B1 AlSb by PET-OMat-S (machine-learned potential) => cell volume per atom 23.7 Å³/atom [experiment: AlSb (F-43m): volume = 28.86 Å³/atom (diffraction)]
Co5Pt4 in No. 139 by PBEsol (remark: doubtful: two programs disagree under PBEsol) => extinction coefficient at 589 nm 4.838
CoPtNiSi3 in Pmm2 by optB88-vdW => DOS within ~0.2 eV of E_F 0.543 states/eV per atom
KRuBi2O6 in No. 146, (0001)-plane biaxial strain: -1.2% by r2SCAN => DOS within ~0.2 eV of E_F 0.237 states/eV per atom, degree of spin polarisation around E_F -53.43 %, highest spin magnetic moment among all atomic sites 1.869 μB
Au5FCl4 in No. 139 by PBEsol+D3(BJ) (remark: doubtful) => hole effective mass (harmonic mean over directions) 1.845 m_e
Ti4PtNiAl6 in Imm2, -0.5% biaxial strain in the (001) plane by mBEEF => DOS within ~0.4 eV of E_F 0.655 states/eV per atom
Li2RuO3 in No. 12 by MACE-MPA-0 (machine-learned potential) (remark: doubtful: it relaxed to a cell whose proportions differ from the given one's by over 8%) => cell volume per atom 9.4 Å³/atom
Ta3Nb2Rh in No. 123, (001)-plane biaxial strain: +0.75% by r2SCAN => DOS within ~0.2 eV of E_F 0.799 states/eV per atom, strain energy per atom 1.732 meV atom⁻¹, average in-plane stress (σ_xx + σ_yy)/2 (tensile > 0) 2.330 GPa
Mn2Ga5 in P4/mbm, -4.5% biaxial strain in the (001) plane by PET-OMat-S (machine-learned potential) => cell volume per atom 13.7 Å³/atom [experiment: unstrained Mn2Ga5 (P4/mbm): volume = 15.19 Å³/atom (293 K, diffraction)]
Fe3CoPdCu in P3m1 by HISS => magnetic moment 1.83 μB per atom
SrPdTl in P-62m by PET-OMat-S (machine-learned potential) => lowest Γ-point phonon frequency excluding acoustic modes (imaginary reported as negative) 53.35 cm⁻¹
Ti4Si2SnPb in No. 10 by r2SCAN => cell volume per atom 19.1 Å³/atom
KRhSe2 in No. 166, uniaxial [0001] strain of +2%, laterally clamped by PBEsol => calculated smallest direct gap 0.895 eV
TiSn4S8Se2 in C2/m by BEEF-vdW (remark: doubtful: it includes the strain energy of another functional's geometry) => formation energy from the elements -0.54 eV/atom
In7Te in No. 225, uniaxial strain ∥ [110]: -0.75% by LDA (remark: doubtful: the k-mesh, or the interpolation on it, may be too coarse) => DOS within ~0.2 eV of E_F 0.378 states/eV per atom
ZrTi2MoZn2 in No. 65, uniaxial strain ∥ [001]: -3% by MACE-MPA-0 (machine-learned potential) => strain energy per atom 5.799 meV atom⁻¹, σ (uniaxial, tension positive) -3.626 GPa
ordered Cd0.2Zn0.8O in No. 139, (001)-plane biaxial strain: -1% by HSE06 => cell parameter a 3.093 Å, lattice parameter c 22.03 Å, calculated density 7.152 g/cm3, average nearest-neighbor distance 2.110 Å, shortest Zn–neighbor distance in the first coordination shell 2.085 Å, longest Zn bond length in the first coordination shell 2.357 Å
C2N2Te in No. 64 by PBEsol => hole effective mass (harmonic mean over directions) 1.178 m_e
β-PbO2, (001)-plane biaxial strain: +2% by r2SCAN => out-of-plane strain normal to (001) -1.619 %
CrRh3 in No. 221, uniaxial strain ∥ [111]: +3.6% by PBEsol => cell volume per atom 13.4 Å³/atom
CS2 in P42/mnm by HSE06+D3 (remark: doubtful) => hole effective mass (harmonic mean over directions) 1.132 m_e
Zr4HfSiN2 in No. 187, (0001)-plane biaxial strain: -1.2% by r2SCAN => cell parameter a 3.211 Å, lattice parameter c 14.69 Å, calculated density 7.589 g/cm3, average nearest-neighbor distance 2.453 Å, shortest N–neighbor distance in the first coordination shell 2.268 Å, longest N bond length in the first coordination shell 2.269 Å
Rb2HgF6 in No. 225, uniaxial strain ∥ [001]: -1.6% by PBEsol (remark: doubtful: the average over energy may be far from the value at the Fermi level itself, and can even change the other way) => DOS within ~0.2 eV of E_F 0.975 states/eV per atom
Cu3AsS3Se in No. 8 by HSE06 (remark: doubtful) => calculated energy gap 0.48 eV